GAM predicts that Ca2 O1 Po1 [P4/nmm, No. 129] has a compression modulus of 42 GPa.
DFT (PBEsol) gives intermetallic NbW₃ [Fm3̄m, No. 225] a compression modulus of 290 GPa.
As measured, LaAlO3 (R-3c) has a bulk modulus of 195.8 GPa (average of Carpenter et al.'s measured elastic constants). PET-OMAD-S (machine-learned potential) gives lanthanum aluminate [P2₁/m, No. 11] (remark: doubtful: it relaxed to a cell whose proportions differ from the given one's by over 8%) a compression modulus of 85 GPa.
PET-OMat-S (machine-learned potential) predicts that LaAg3Si [I4mm] has a compression modulus of 75 GPa.
PET-OMAD-S (machine-learned potential) gives As4 Ga2 In5 Sb3 [R3m, No. 160] a compression modulus of 49 GPa.
SevenNet-l3i5 (machine-learned potential) gives calcium palladium silicide (CaPd₅Si) [P4/mmm, No. 123] a compression modulus of 121 GPa.
hybrid DFT (HSE06) predicts that intermetallic Co₂FeGa [P4/mmm, No. 123] has a compression modulus of 120 GPa.
PET-OMAD-S (machine-learned potential) predicts that rhombohedral BiAlO₃ has a compression modulus of 137 GPa.
LDA+U predicts that manganese zinc sulfide (MnZnS₂) [P4̄m2, No. 115] has a compression modulus of 33 GPa.
PET-OMat-S+D3(BJ) (machine-learned potential) gives As1 Ba2 Li2 P1 [P6̄m2, No. 187] a compression modulus of 41 GPa.
SevenNet-0 (machine-learned potential) gives intermetallic Co₅Pt [Cmmm, No. 65] a compression modulus of 215 GPa.
DFT (r2SCAN) gives strontium calcium platinum germanide (SrCaPt₂Ge₆) [Amm2, No. 38] a compression modulus of 91 GPa.
PET-OMat-S (machine-learned potential) gives C5 Nb1 Si4 [P3m1, No. 156] a compression modulus of 197 GPa.
SevenNet-l3i5 (machine-learned potential) predicts that CaLaSe2 [R-3m] has a compression modulus of 55 GPa.
DFT (r2SCAN) gives intermetallic V₄AlZn₅ [P1, No. 1] a compression modulus of 137 GPa.
DFT (PBEsol) gives CdAgCu [I4mm] a compression modulus of 112 GPa.
SevenNet-l3i5 (machine-learned potential) gives YCuNiB2C [I-4m2] a compression modulus of 158 GPa.
PET-OMAD-S (machine-learned potential) predicts that barium mercury germanide (Ba₂HgGe) [Fm3̄m, No. 225] has a compression modulus of 31 GPa.
PET-OMat-S (machine-learned potential) predicts that Mg3 Se4 Te2 Zn3 [P3m1, No. 156] has a compression modulus of 45 GPa.
MACE-MPA-0 (machine-learned potential) predicts that Cd1 S1 Se2 Te1 Zn3 [Amm2, No. 38] has a compression modulus of 45 GPa.
PET-OMat-S (machine-learned potential) predicts that P1 Si2 Ti3 Zr3 [P6̄2m, No. 189] has a compression modulus of 138 GPa.
PET-OMat-S (machine-learned potential) predicts that scandium cobalt iridium boride (ScCoIr₂B₂) [Cccm, No. 66] has a compression modulus of 243 GPa.
SevenNet-0 (machine-learned potential) predicts that KHI2 [R-3m] (remark: doubtful: it relaxed to a cell whose proportions differ from the given one's by over 8%) has a compression modulus of 6 GPa.
PET-OMAD-S (machine-learned potential) predicts that magnesium mercury sulfide (MgHg₃S₄) [P4̄3m, No. 215] has a compression modulus of 58 GPa.
PET-MAD-S 1.6+D3(BJ) (machine-learned potential) gives As1 Au1 Ge1 [R3m, No. 160] a compression modulus of 63 GPa.
PET-MAD-S 1.6+D3(BJ) (machine-learned potential) predicts that beryllium mercury zinc sulfide (Be₂HgZnS₄) [R3m, No. 160] has a compression modulus of 78 GPa.
DFT-LDA gives Al1 In1 P1 Sb1 [P222₁, No. 17] a compression modulus of 64 GPa.
SevenNet-0+D3(BJ) (machine-learned potential) gives Al3 Cl4 In1 O4 [Fmm2, No. 42] a compression modulus of 40 GPa.
DFT (PBEsol) predicts that calcium yttrium cobalt germanide (CaYCo₂Ge₂) [P3̄m1, No. 164] has a compression modulus of 86 GPa.
DFT (PBEsol) predicts that cobalt vanadium oxide (CoVO₃) [Cmcm, No. 63] (remark: doubtful) has a compression modulus of 141 GPa.
EAM (force field) gives intermetallic Ti₃Co₂Cu₃ [P6̄2m, No. 189] a compression modulus of 100 GPa.
MACE-MPA-0 (machine-learned potential) predicts that cadmium zinc oxide (CdZn₃O₄) [P4̄m2, No. 115] has a compression modulus of 115 GPa.